Computed values

| Formula | Symmetry | Case | Functional | Remark | Calculated band gap [eV] | measured |
|---|---|---|---|---|---|---|
| tetragonal Mg1 Nb1 Sb1 | P4/nmm, No. 129 | - | HSE06 | - | 0.00 | - |
| wurtzite zinc monoselenide | P6₃mc, No. 186 | biaxially strained by +2% in the (112̄0) plane | DD-RSH-CAM | - | 2.61 | unstrained ZnSe (wurtzite, P63mc): band gap = 2.83 eV (300 K) |
| trigonal Mo2 Nb4 V3 | P3̄m1, No. 164 | - | r²SCAN | - | 0.00 | - |
| rhombohedral Cr1 N1 Zr2 | R3̄m, No. 166 | - | HSE06 | - | 0.00 | - |
| CsCl-type iron monosilicide | - | (110) biaxial strain, ε∥ = +2%, ε⊥ = 0 | HSE12s | - | 0.00 | unstrained FeSi (B20 cubic chiral, P213): band gap = 0.06 eV (single crystal, electrical resistivity) |
| monoclinic Cd2 P1 Sb3 Sn2 | C2, No. 5 | - | LAK | - | 0.23 | - |
| In2AlNSb2 | P3m1 | at 2 GPa | HSE06 | - | 0.00 | - |
| monoclinic hafnium(IV) oxide | P2₁/c, No. 14 | P = 2 GPa | DD-RSH-CAM | - | 6.70 | HfO2 (P21/c) at ambient pressure: band gap = 5.9 eV |
| hexagonal As1 C1 Ti1 W1 | P6̄m2, No. 187 | - | r²SCAN | - | 0.00 | - |
| Si4GeC3 | Cm | - | r²SCAN+SOC | - | 0.00 | - |
| trigonal B3 P2 Sb1 | P3m1, No. 156 | biaxially strained by +0.5% in the (0001) plane | PBEsol+SOC | - | 0.16 | - |
| monoclinic Mg1 O6 Sr1 W1 Y1 | Cm, No. 8 | lattice fixed to that of CaMgYWO₆ | HSE06 | - | 0.00 | - |
| Mg3TaPd4 | P4/mmm | - | HSEsol | - | 0.00 | - |
| tetragonal Al2 Mg1 Se4 | I4̄2m, No. 121 | biaxially strained by +1.5% in the (001) plane | r²SCAN+D3(BJ) | - | 2.70 | - |
| orthorhombic Au5 Nb1 | Cmmm, No. 65 | uniaxial strain ∥ [001]: -2.4% | PBEsol | - | 0.00 | - |
| rhombohedral As1 S1 Sb3 Te5 | R3m, No. 160 | - | MS2 | - | 0.39 | - |
| tetragonal Nb2 Rh1 Ta1 | P4/mmm, No. 123 | - | PBEsol | - | 0.00 | - |
| triclinic Ag2 Br2 Cl4 In1 Li1 | P1, No. 1 | lattice fixed to that of Na₂LiInBr₂Cl₄ | r²SCAN+D4 | - | 2.16 | - |
| BaB2PbO6 | R-3 | - | mTASK | - | 3.23 | - |
| rhombohedral Al3 B1 P4 | R3m, No. 160 | lattice fixed to that of Al₃BAs₄ | HSE06 | - | 1.60 | - |
| Hf2RuPd | P4/mmm | - | HSE06 | - | 0.00 | - |
| orthorhombic Al3 As1 P1 Sb1 | C222, No. 21 | uniaxial strain ∥ [010]: -1% | evGW0@r²SCAN | - | 1.58 | - |
| tetragonal Ge1 Mg2 Se4 | I4̄2m, No. 121 | - | PBEsol+D3 | doubtful: it relaxed to a cell whose proportions differ from the given one's by over 8% | 1.84 | Ge1 Mg2 Se4 (orthorhombic, Pnma): band gap = 2.02 eV (single crystal) |
| zinc-blende SiGe | F-43m | - | HSE06 | - | 1.13 | Si0.5Ge0.5 (alloy, amorphous): optical gap = 1.45 eV (film, hydrogenated a-Si,Ge:H, about 50 at.% Ge, glow discharge, Tauc plot) |